Calculated properties

r²SCAN+rVV10 predicts that the (001) surface of TiNb3S8 in P2/m has a surface energy of 0.20 J/m2.

G0W0 with spin-orbit coupling predicts that ordered Hf₀.₅Ti₀.₅O₂ in No. 141 has a calculated bandgap energy of 5.88 eV. As measured, Hf0.5Ti0.5O2 (orthorhombic, Pbcn) has an optical gap of 3.42 eV (film, annealed, indirect allowed transition, XPS Hf:Ti 0.38:0.62, optical absorption).

r2SCAN predicts that LaNb₁₁WO₂₉ in No. 8 has a crystallographic density D_x of 5.17 g/cm^3, an E_compound − E_competing phases of 51 meV atom⁻¹, a cohesive energy of 6.78 eV atom⁻¹ and a DOS at the Fermi level of 0.20 per eV per atom.

r²SCAN+rVV10 predicts that ordered Na₀.₂₅Li₂.₇₅P in No. 156 has a fully quasi-harmonic mean linear thermal expansivity at T = 300 K computed with r2SCAN of 27.1 ppm/°C, an absolute ratio of negative- to positive-Grüneisen mode contributions to thermal expansion at 300 K, calculated with r²SCAN of 0.00 % and a Young's modulus times the square of the dispersion-corrected r2SCAN mean linear thermal expansion coefficient at 300 K of 46.7 J/(m³ K²).

r2SCAN predicts that the (0001) facet of Sr₂IrIn₂As₃ in No. 187 has a work function φ of 4.53 eV.

HSE06 gives NF₃ in No. 217 a calculated minimum direct energy gap of 8.72 eV.

r²SCAN+rVV10 predicts that CrVO₂(OH)₂ in No. 6 has a largest atomic magnetic moment of 2.37 μ_B, a magnetization of 0.00 T and an E(lowest non-FM order) − E(FM) of -12 meV per magnetic atom.

r2SCAN predicts that the (1-10) surface of Sc7Ti4N12 in P-1 has a surface energy of 1.46 J/m2.

r²SCAN0 gives ZrO₂ in No. 12 a calculated bandgap energy of 7.27 eV. In experiments on ZrO2 (P21/c), the band gap is 5.5 eV.

r2SCAN predicts that PaTcGe in No. 189 has an atomic volume of 19.0 Å^3/atom.

HSE06+D3 predicts that Li2Zn2S3 in R-3m has a ΔE_f of -1.05 eV atom⁻¹.

r2SCAN gives VH₂ in No. 139 an atomic volume of 6.6 Å^3/atom. When VH2 (Fm-3m) is measured, the volume is 6.49 Å³/atom (diffraction).